{"formula": "osbornite (titanium(III) nitride)", "case": "uniaxially strained by -2% along [001]", "xc": "SevenNet-l3i5 (machine-learned potential)", "V/N [Å^3/atom]": 10, "lab value": "unstrained TiN (Fm-3m): volume = 9.51 Å³/atom (diffraction)"}
{"formula": "ScAlP2", "sg": "No. 156", "case": "at 4 GPa", "xc": "LDA", "V/N [Å^3/atom]": 21}
{"formula": "Ti2CrCN2", "sg": "No. 164", "xc": "PBE", "V/N [Å^3/atom]": 10}
{"formula": "Ho3Ni6Al2", "sg": "No. 229", "xc": "PBE", "V/N [Å^3/atom]": 16, "lab value": "volume = 15.96 Å³/atom (diffraction)"}
{"formula": "NaAu2", "sg": "No. 227", "xc": "PBEsol", "V/N [Å^3/atom]": 20, "lab value": "volume = 20.16 Å³/atom (diffraction)"}
{"formula": "SnWS5", "sg": "No. 107", "xc": "PBE", "V/N [Å^3/atom]": 34}
{"formula": "MnNi2Ge2", "sg": "No. 63", "case": "(100) plane strained biaxially by -1%", "xc": "LDA", "remark": "doubtful", "V/N [Å^3/atom]": 13}
{"formula": "Mg3ZnO4", "sg": "No. 166", "xc": "PBEsol", "V/N [Å^3/atom]": 9}